First-principles data

Q: What does DFT (PBEsol) give for TiZrHf2Sr4O12 [P4/m]?
A: The computed electronic band gap is 2.8 eV.

Q: What does DFT (PBEsol) give for the (10-10) surface plane of wurtzite AlAs [P63mc] (thickness t = 6.9 Å)?
A: The computed electronic band gap is 1.5 eV.
In experiments on bulk AlAs (F-43m), the band gap is 2.13 eV (indirect).

Task: estimate the DFT (r2SCAN) result for MoSeTe [R3m].
Answer: computed electronic band gap 0.7 eV

Q: What does HSE06@PBE give for a 2D sheet of In2TeSe [R3m] (3L)?
A: The computed electronic band gap is 1.0 eV.

Task: estimate the DFT (PBE) result for the (010) surface plane of β-PtI2 (thickness t = 12.8 Å).
Answer: computed electronic band gap 0.4 eV

Q: What does DFT (r2SCAN) give for Ti2SrBaO6 [Fm-3m]?
A: The computed electronic band gap is 2.2 eV.
Measurements on Ba0.5Sr0.5TiO3 (alloy, Pm-3m) find an optical gap of 3.96 eV (film).

Q: What does HSE06@PBE give for SbBiSeTe2 [R3m] (remark: doubtful: the gap is so narrow that the bands may be crossed or inverted)?
A: The computed electronic band gap is 0.0 eV.

Task: estimate the DFT (PBEsol) result for TiHfO4 [Pmc21].
Answer: computed electronic band gap 2.7 eV
When TiHfO4 (orthorhombic, Pbcn) is measured, the optical gap is 3.42 eV (film, as deposited, indirect allowed transition, XPS Hf:Ti 0.48:0.52, optical absorption).

Q: What does PBE0@PBE give for the (001) surface plane of SnF2 [P41212] (thickness t = 10.7 Å)?
A: The computed electronic band gap is 5.1 eV.

Task: estimate the hybrid DFT (HSE06) result for B1 AlN.
Answer: computed electronic band gap 6.1 eV
In experiments on AlN (P63mc), the band gap is 6.28 eV.

Task: estimate the WC result for SbAs3 [R-3m].
Answer: computed electronic band gap 0.0 eV

Q: What does HSE06@PBE give for Cs4Ga3BSe12 [P1]?
A: The computed electronic band gap is 2.6 eV.

Task: estimate the AM05 result for ZnYAsO [P4/nmm].
Answer: computed electronic band gap 1.2 eV
In the lab, it shows a band gap of 1.9 eV (optical).

Q: What does DFT-LDA give for a 2D sheet of In2SeS [P3m1] (2L)?
A: The computed electronic band gap is 1.0 eV.

Task: estimate the DFT (r2SCAN) result for the (0001) surface plane of Ru (thickness t = 8.5 Å).
Answer: computed electronic band gap 0.0 eV
Measurements on bulk Ru (P63/mmc) find a band gap of 0 eV (a metal, no gap).

Task: estimate the DFT-LDA result for the (110) surface plane of Zr2CN [P4/mmm] (thickness t = 9.2 Å).
Answer: computed electronic band gap 0.0 eV

Task: estimate the hybrid DFT (HSE06) result for the (110) surface plane of B1 PbSe (thickness t = 8.8 Å).
Answer: computed electronic band gap 1.7 eV
In experiments on bulk PbSe (Fm-3m), the band gap is 0.28 eV (300 K, direct).

Q: What does PBE0 give for the (11-20) surface of rhombohedral LaAlO3 [R-3c] (8.0 Å film)?
A: The computed electronic band gap is 6.1 eV.
When bulk LaAlO3 (R-3c) is measured, the band gap is 5.6 eV (single crystal, optical measurement).

Task: estimate the HSE06@PBE result for tetragonal GeS2 [I-42d].
Answer: computed electronic band gap 3.4 eV
In the lab, GeS2 (amorphous) shows an optical gap of 3.2 eV (298 K, approximate).

Task: estimate the DFT (PBEsol) result for the (11-20) surface plane of Al4Ag3 [R3m] (thickness t = 7.3 Å).
Answer: computed electronic band gap 0.0 eV

Q: What does GW (G₀W₀@PBE) give for B1 ZnO?
A: The computed electronic band gap is 2.4 eV.
Experiment gives ZnO (adamantine, P63mc) a band gap of 3.3 eV (300 K).

Q: What does PBE0 give for rock-salt GaN [Fm-3m]?
A: The computed electronic band gap is 2.3 eV.
Experimentally, GaN (P63mc) has a band gap of 3.39 eV (300 K).

Task: estimate the DFT (r2SCAN) result for the (100) surface plane of AgPdRb2F6 [I4/mmm] (thickness t = 6.1 Å).
Answer: computed electronic band gap 0.0 eV

Q: What does DFT (PBEsol) give for In2GeSiO7 [Cm]?
A: The computed electronic band gap is 2.5 eV.

Q: What does AM05 give for InGaAl2O6 [R3]?
A: The computed electronic band gap is 3.1 eV.

Q: What does DFT (PBE) give for CoFeCdSb2P6O24 [R3] (remark: doubtful)?
A: The computed electronic band gap is 0.2 eV.

Q: What does HSE06@PBE give for WCaO4 [I41/a]?
A: The computed electronic band gap is 6.0 eV.

Task: estimate the DFT (PBE) result for SnSi2O6 [C2].
Answer: computed electronic band gap 3.2 eV

Task: estimate the DFT (PBE) result for the (001) surface plane of W5Nb2 [C2/m] (thickness t = 5.2 Å).
Answer: computed electronic band gap 0.0 eV

Task: estimate the WC result for the (010) surface of Hf2TiC3 [Immm] (6.8 Å film).
Answer: computed electronic band gap 0.0 eV

Q: What does HSE06@PBE give for a 2D sheet of ε-GaTe (1 ML)?
A: The computed electronic band gap is 2.1 eV.
In experiments on GaTe (C2/m), the band gap is 1.67 eV (nanostructure, 4 layers, room-temperature photoluminescence peak).

Task: estimate the HSE06@PBE result for the (11-20) surface plane of Zn3MgO4 [P3m1] (thickness t = 4.9 Å).
Answer: computed electronic band gap 3.7 eV
Experimentally, Mg0.25Zn0.75O (alloy, wurtzite, P63mc) has a band gap of 3.8 eV (film, 300 K, optical absorption).